Crystal & Symmetry & Functional & Remark & Formation energy per atom [eV atom⁻¹] & experimental value \\
\hline
Al$_{4}$BP$_{5}$ & I$\bar{4}$m2 & r2SCAN meta-GGA & - & -0.5 & - \\
LiPt$_{2}$La$_{3}$Mg$_{3}$ & P$\bar{6}$2m & r2SCAN meta-GGA & - & -0.7 & - \\
TaSn3SSe7 & P3m1 & HSE06+D3(BJ) & - & -0.5 & - \\
InScAg$_{2}$S$_{4}$ & P222$_{1}$ & DFT-LDA & doubtful: it includes the strain energy of another functional's geometry & -0.8 & - \\
AsSeO & I4/mmm & MACE-MPA-0 (machine-learned potential) & - & -0.4 & - \\
Ge$_{2}$Se$_{5}$ & C2/m & DFT (PBEsol) & - & -0.1 & - \\
RuCu$_{3}$F$_{7}$ & Cm & SevenNet-l3i5 (machine-learned potential) & - & -1.4 & - \\
SrAsP$_{2}$ & P$\bar{1}$ & r2SCAN meta-GGA & - & -0.7 & - \\
RuBiO$_{3}$ & Pm$\bar{3}$m & MACE-MPA-0 (machine-learned potential) & - & -0.8 & - \\
SnCoAg$_{2}$S$_{4}$ & I$\bar{4}$2m & DFT (PBEsol) & - & -0.2 & - \\
KGaSnS4 & I-4 & PBEsol+D3(BJ) & - & -0.9 & - \\
Ga5N2PAs2 & R3m & DFT (PBEsol) & - & -0.2 & - \\
carbon tet & Fdd2 & PBEsol+D3 & - & -0.3 & - \\
AlCuSiTe$_{4}$ & I$\bar{4}$ & DFT (PBEsol) & - & -0.2 & - \\
BiIn$_{4}$Te$_{3}$ & I4/mmm & OFR2 & doubtful: it includes the strain energy of another functional's geometry & -0.3 & - \\
In3Al2As3Sb2 & Imm2 & r2SCAN meta-GGA & - & -0.4 & - \\
Ti2Mo2AgCu3 & P4mm & SCAN & doubtful: it includes the strain energy of another functional's geometry & 0.1 & - \\
TaMoTiO$_{6}$ & P$\bar{3}$1c & DFT (PBEsol) & - & -2.6 & - \\
RuAuF6 & R-3m & WC & doubtful: it includes the strain energy of another functional's geometry & -1.4 & - \\
lanthanum monoantimonide & P6$_{3}$/mmc & HSE06 hybrid DFT & doubtful: it includes the strain energy of another functional's geometry & -1.4 & LaSb (Fm-3m): formation enthalpy = -261.1 kJ/mol (300 K, direct-reaction isoperibol calorimetry) \\
W$_{3}$CrC$_{2}$N$_{2}$ & P3m1 & WC & doubtful: it includes the strain energy of another functional's geometry & -0.3 & - \\
SbAs3Se2Te4 & Pm & rev-vdW-DF2 & - & -0.1 & - \\
VMgI$_{4}$ & P2/m & DFT-LDA & doubtful: it includes the strain energy of another functional's geometry & -1.0 & - \\
Ge5STe4 & Imm2 & DFT (PBEsol) & - & -0.1 & - \\